{"compound": "K3NiSiO5", "space_group": "Cmc21", "method": "r²SCAN", "V/N [Å³/atom]": 16.7}
{"compound": "Li6Sn", "space_group": "R-3m", "method": "GGA-PBE", "magnetic moment per atom [Bohr magnetons per atom]": 0.00}
{"compound": "B6Se", "space_group": "R-3m", "method": "HSE", "calculated band-gap energy [eV]": 0.67}
{"compound": "Li3BN2", "space_group": "P42/mnm", "method": "GGA-PBE", "compression modulus [GPa]": 71}
{"compound": "TlSnSbSe3", "space_group": "C2/m", "method": "HSE", "calculated band-gap energy [eV]": 0.68}
{"compound": "Cs2Nb3Cl9", "space_group": "C2/m", "method": "r²SCAN+rVV10", "crystallographic density Dx [g/cm^3]": 3.69, "energy above the convex hull of competing phases [meV atom⁻¹]": -13, "E_coh [eV per atom]": 4.26}
{"compound": "cubic Laves phase HfMo2", "method": "GGA-PBE", "formation energy per atom [eV per atom]": -0.16, "expt.": "formation enthalpy -19.2 kJ/mol (powder, high-temperature direct synthesis calorimetry)"}
{"compound": "Y3Ag4Ge4", "space_group": "Immm", "method": "r²SCAN", "crystallographic density Dx [g/cm^3]": 7.42, "energy above the convex hull of competing phases [meV atom⁻¹]": 15, "E_coh [eV per atom]": 4.15, "electronic DOS g(EF) [per eV per atom]": 0.21}
{"compound": "Cs2NaBr3", "space_group": "Immm", "method": "G0W0 from r²SCAN", "offset of the lowest direct bandgap above the fundamental bandgap in one-shot GW before excitonic corrections [eV]": 0.04}
{"compound": "Bi2OS2", "space_group": "P4/nmm", "method": "r²SCAN+rVV10", "magnetic moment per atom [Bohr magnetons per atom]": 0.00}
{"compound": "Na3Fe2O4", "space_group": "C2/c", "method": "r²SCAN", "formation energy per atom [eV per atom]": -1.62}
{"compound": "LaGeRuO6", "space_group": "P-31m", "method": "r²SCAN", "magnetic moment per atom [Bohr magnetons per atom]": 0.00}